Calculated properties

Formula  Space group  System  experimental value  Theory  Remark  Result
HfAu  P4/mmm, no. 123  -  -  r2SCAN meta-GGA  -  formation energy per atom -0.4 eV per atom
2H-tungsten(IV) selenide  P63/mmc, no. 194  (0001)-oriented surface  -  r2SCAN+D4  -  surface formation energy 0.2 J/m2
ScHfGaGe3  Amm2, no. 38  -  -  r2SCAN meta-GGA  -  calculated energy gap 0.0 eV
BaMgO2  P3121  -  -  r2SCAN0  -  static dielectric constant ε0 12
Ga2SiTe  I-42d  carriers: electrons  -  full matrix elements in PBEsol, on HSE06's bands  -  electron mobility calculated with full electron–phonon matrix elements 230 cm2/V·s
MoRu7  P-6m2  -  -  r2SCAN meta-GGA  -  atomic volume 14 Å³/atom
Ba2GdO4  I4/mmm, no. 139  -  -  r2SCAN meta-GGA  -  atomic volume 19 Å³/atom
delafossite LuAgO2  -  -  -  HSE06 hybrid DFT  -  calculated minimum direct band gap 4.37 eV; D_calc 8.26 g/cc; energy relative to competing phases -14 meV per atom
AgHg2GaS4  I-42m, no. 121  -  -  HSE06 hybrid DFT  -  calculated energy gap 1.2 eV
AgZnGaS3  I-42d, no. 122  -  -  TASK  -  calculated energy difference ΔEg between the smallest direct and fundamental band gaps in TASK 0.00 eV
Ca2AlCrO5  Ima2, no. 46  -  -  r2SCAN with the gap of HSE06, with independent particles  -  film k at 193 nm 0.21; optical constant n of the film at a wavelength of 193 nm 2.14
hcp praseodymium  -  -  volume = 34.51 Å³/atom (diffraction)  r2SCAN meta-GGA  -  atomic volume 37 Å³/atom
TiOF (titanium(III) oxyfluoride)  P4/mmm, no. 123  -  -  r2SCAN+DMFT at 600 K with no U on the anions, paramagnetic, from the conductivity under 0.5 eV  -  DMFT plasma frequency from the optical conductivity below 0.5 eV 4.37 eV
NiGeO3  R-3  -  -  HSE06 hybrid DFT  -  κ-weighted median phonon MFP (HSE06, BTE, 300 K) 66.5 nm; four-phonon scattering fraction for heat-carrying phonons at 300 K (BTE, HSE06) 3.3 %; relative increase in HSE06 κph at T = 300 K with all elements monoisotopic 2.2 %
Ag3Hg2In3Te8  P-4, no. 81  (001)-oriented surface  -  r2SCAN meta-GGA  -  surface formation energy 0.1 J/m2
Ca3(BO3)2 (tricalcium borate)  R-3c, no. 167  -  -  r2SCAN0  without LO-TO splitting  highest-frequency Γ mode without LO–TO splitting 1319 1/cm